DFT results

- RhCuAl2 (Fm-3m): SCAN density of states within about 0.2 eV of the Fermi level 0.342 states/eV per atom, mean Fermi velocity 8.736 10⁵ m/s
- Ag-In-Sn compound Ag2InSn (P4/mmm), +3% (001) biaxial strain: revPBE density of states within about 0.2 eV of the Fermi level 0.374 states/eV per atom
- marcasite-type cobalt diarsenide: WC density of states within about 0.2 eV of the Fermi level 0.342 states/eV per atom
- GeGa2Te4 (I-4m2): RPBE density of states within about 0.2 eV of the Fermi level 0.591 states/eV per atom
- TiPtSe4 (titanium platinum selenide) (P-3m1): LDA density of states within about 0.2 eV of the Fermi level 0.303 states/eV per atom
- MnVSi2 (manganese vanadium silicide) (P21): PBE density of states within about 0.2 eV of the Fermi level 0.744 states/eV per atom, spin polarisation near the Fermi level 4.94 %, largest spin moment on one atom 0.881 μB
- MoReS4 (molybdenum rhenium sulfide), 2D slab: revPBE density of states within about 0.2 eV of the Fermi level 0.542 states/eV per atom
- VSe (vanadium monoselenide) (P63/mmc): PW91 density of states within about 0.2 eV of the Fermi level 1.030 states/eV per atom, mean Fermi velocity 2.411 10⁵ m/s, spin polarisation near the Fermi level 40.03 %, largest spin moment on one atom 1.754 μB
- LaMn2Ge2C (P4/mmm): PBE density of states within about 0.2 eV of the Fermi level 0.660 states/eV per atom, spin polarisation near the Fermi level -9.02 %, largest spin moment on one atom 0.649 μB
- Co3PtSi4 (cobalt platinum silicide) (R3): PBE density of states within about 0.2 eV of the Fermi level 0.436 states/eV per atom
- Pt2GeSi (Pmc21), +2% (001) biaxial strain: LDA density of states within about 0.2 eV of the Fermi level 0.287 states/eV per atom
- Pd-Pt-Mn compound PdPtMn2 (F-43m): PBE (remark: not the ground state) density of states within about 0.2 eV of the Fermi level 1.084 states/eV per atom, mean Fermi velocity 3.031 10⁵ m/s, spin polarisation near the Fermi level -18.01 %, largest spin moment on one atom 3.637 μB [observed: PdPtMn2 (L1_0 (CuAu-I type), Pt/Pd disordered, P4/mmm): ordered moment = 4.093 μB (for Mn, 296 K, neutron powder diffraction)]
- Sc5N4P (C2/m), -1.5% uniaxial strain parallel to [010]: PBE density of states within about 0.2 eV of the Fermi level 0.086 states/eV per atom, energy relative to the unstrained cell 2.713 meV/atom, uniaxial stress, positive in tension -4.376 GPa
- fcc chromium: RPBE density of states within about 0.2 eV of the Fermi level 1.866 states/eV per atom, mean Fermi velocity 3.128 10⁵ m/s, energy relative to the bcc structure 385.7 meV/atom
- CdIn2SnO6 (cadmium indium tin oxide) (P-6m2): PBEsol+D3(BJ) density of states within about 0.2 eV of the Fermi level 0.092 states/eV per atom
- MgScGe2 (magnesium scandium germanide) (Amm2), -1.6% (001) biaxial strain: PBEsol density of states within about 0.2 eV of the Fermi level 0.440 states/eV per atom, mean Fermi velocity 4.583 10⁵ m/s, energy relative to the unstrained cell 5.972 meV/atom, mean in-plane stress, positive in tension -3.182 GPa
- NdPt5 (P6/mmm), +2% uniaxial strain along [0001], other dimensions held: PBE density of states within about 0.2 eV of the Fermi level 1.772 states/eV per atom, spin polarisation near the Fermi level 58.38 %, largest spin moment on one atom 3.041 μB, energy relative to the unstrained cell 7.262 meV/atom, uniaxial stress, positive in tension 6.279 GPa
- Ru-Ni-Al compound RuNiAl4 (R-3m), +2% (10-10) biaxial strain: AM05 density of states within about 0.2 eV of the Fermi level 0.542 states/eV per atom
- La2FeVS6 (lanthanum iron vanadium sulfide) (Fm-3m): PW91 density of states within about 0.2 eV of the Fermi level 0.835 states/eV per atom, spin polarisation near the Fermi level 12.08 %, largest spin moment on one atom 2.359 μB
- FeB-type hafnium monosilicide: PBEsol density of states within about 0.2 eV of the Fermi level 0.222 states/eV per atom
- ScCdGe (scandium cadmium germanide) (P63mc): PBE density of states within about 0.2 eV of the Fermi level 0.409 states/eV per atom
- Pb2LaPS6 (C2/m): PBE (remark: doubtful: the average over energy may be far from the value at the Fermi level itself, and can even change the other way) density of states within about 0.2 eV of the Fermi level 0.189 states/eV per atom
- Ta-Mo-Os compound Ta2MoOs (Fm-3m), -1.5% (001) biaxial strain: PBE density of states within about 0.2 eV of the Fermi level 0.278 states/eV per atom, mean Fermi velocity 5.136 10⁵ m/s, energy relative to the unstrained cell 13.24 meV/atom, mean in-plane stress, positive in tension -8.570 GPa
- SnSi7 (P3m1), on the lattice of GeSi7: PBE density of states within about 0.2 eV of the Fermi level 0.104 states/eV per atom
- C54 titanium disilicide (Fddd), 3 GPa: r2SCAN density of states within about 0.2 eV of the Fermi level 0.337 states/eV per atom
- Ca-Mg-Tl compound Ca6MgTl (R-3m), +1.5% (0001) biaxial strain: PBEsol density of states within about 0.2 eV of the Fermi level 0.855 states/eV per atom, energy relative to the unstrained cell 2.160 meV/atom, mean in-plane stress, positive in tension 0.802 GPa
- GaSb (gallium antimonide) (Cmcm): PBEsol density of states within about 0.2 eV of the Fermi level 0.350 states/eV per atom, mean Fermi velocity 10.15 10⁵ m/s, energy relative to the P4/mmm structure -115.3 meV/atom
- Fe2CoPd (P4/mmm): LDA density of states within about 0.2 eV of the Fermi level 0.832 states/eV per atom, mean Fermi velocity 3.029 10⁵ m/s, spin polarisation near the Fermi level -60.92 %, largest spin moment on one atom 2.781 μB
- SrCuOTe (Cmcm): PBEsol density of states within about 0.2 eV of the Fermi level 0.520 states/eV per atom
- Li2NbBiSe6 (lithium niobium bismuth selenide) (R-3): PBE density of states within about 0.2 eV of the Fermi level 0.644 states/eV per atom
- Na2NI (P-6m2), cell parameters taken from Na2NBr: LDA density of states within about 0.2 eV of the Fermi level 0.369 states/eV per atom
- ReMoO6 (P4mm): PBE+U density of states within about 0.2 eV of the Fermi level 0.167 states/eV per atom